Simulation summary

compound  space group  system  theory  remark  result  measured
KNbO3  Amm2  Cs substituting for K, 1 in 6  LDA  -  theoretical widest gap near the Fermi level 2.178 eV; theoretical gap between filled and empty levels 2.178 eV  -
Ge2Bi2Te5  R3m  Cd substituting for Bi (site 2 of 2), 1 in 8  r²SCAN+rVV10  -  theoretical widest gap near the Fermi level 0.566 eV; theoretical gap between filled and empty levels 0.000 eV  -
ordered In0.2Al0.8N  I-4, no. 82  -  AM05  -  theoretical widest gap near the Fermi level 2.843 eV; theoretical gap between filled and empty levels 2.843 eV  In0.2Al0.8N (alloy, P63mc): band gap = 4.44 eV (film, in the basal plane, 300 K, spectroscopic ellipsometry)
strontium tin iodide Sr2SnI6  R-3m, no. 166  -  HSE06+D3(BJ)  -  theoretical widest gap near the Fermi level 2.481 eV; theoretical gap between filled and empty levels 2.481 eV  -
α-PbO2-type germanium oxide  Pbcn, no. 60  vanadium at the germanium position, on 1 of 8 sublattice sites  HSE  doubtful  theoretical widest gap near the Fermi level 2.823 eV  undoped GeO2 (amorphous): optical gap = 5.6 eV (absorption edge, fused glass)
chalcopyrite ZnSnAs2  I-42d  Ta substituting for Zn, 10% Ta  HSE  doubtful  theoretical widest gap near the Fermi level 0.362 eV  undoped ZnSnAs2 (I-42d): band gap = 0.7 eV
calcium manganese fluoride CaMnF5  C2/c, no. 15  indium at the calcium position, on 1 of 4 sublattice sites  r²SCAN0  not the ground state  theoretical widest gap near the Fermi level 1.968 eV; theoretical gap between filled and empty levels 0.000 eV; net spin moment of the cell 17 μB; largest spin moment on one atom 4.219 μB  -
orthorhombic ZnSiN2  Pna21  Nb substituting for Si, 1 in 8  BEEF-vdW  -  theoretical widest gap near the Fermi level 2.896 eV; theoretical gap between filled and empty levels 0.265 eV  -
silver(I) phosphate  P-1, no. 2  arsenic at the phosphorus position, on 1 of 4 sublattice sites  B3LYP  -  theoretical widest gap near the Fermi level 2.036 eV; theoretical gap between filled and empty levels 2.036 eV  -
ordered Mg0.5Cd0.5Te  Pmc21, no. 26  selenium at the tellurium position (site 1 of 2), doped with 6.25% selenium  evGW@r²SCAN  -  theoretical widest gap near the Fermi level 2.834 eV; theoretical gap between filled and empty levels 2.834 eV  -
strontium magnesium vanadium oxide Sr3MgV2O9  P-3m1, no. 164  -  HSE  -  theoretical widest gap near the Fermi level 2.568 eV; theoretical gap between filled and empty levels 2.568 eV  -
K2NiF4-type C2S  I4/mmm, no. 139  molybdenum at the silicon position, on 1 of 5 sublattice sites  GGA-PBEsol  -  theoretical widest gap near the Fermi level 2.311 eV; theoretical gap between filled and empty levels 0.000 eV  -
scheelite-type calcium molybdenum oxide  I41/a, no. 88  tellurium at the calcium position, on 1 of 8 sublattice sites  r²SCANh  -  theoretical widest gap near the Fermi level 1.973 eV; theoretical gap between filled and empty levels 1.318 eV; net spin moment of the cell 2 μB; largest spin moment on one atom 0.507 μB  undoped CaMoO4 (I41/a): band gap = 3.87 eV (powder, optical band gap)
ferroelectric orthorhombic zirconium oxide  -  vanadium at the zirconium position, on 1 of 16 sublattice sites  DD-r²SCANH  -  theoretical widest gap near the Fermi level 3.944 eV; theoretical gap between filled and empty levels 3.944 eV; net spin moment of the cell 1 μB; largest spin moment on one atom 0.836 μB  undoped ZrO2 (P21/c): band gap = 5.5 eV
ordered Sr0.5Ca0.5SnTe2  P2/m, no. 10  bismuth at the tin position (site 1 of 2), on 1 of 8 sublattice sites  HSE  doubtful: the k-mesh, or the interpolation on it, may be too coarse  theoretical widest gap near the Fermi level 1.214 eV  -
CsBC2F8  P21/m, no. 11  -  HSE  -  theoretical widest gap near the Fermi level 8.608 eV; theoretical gap between filled and empty levels 8.608 eV  -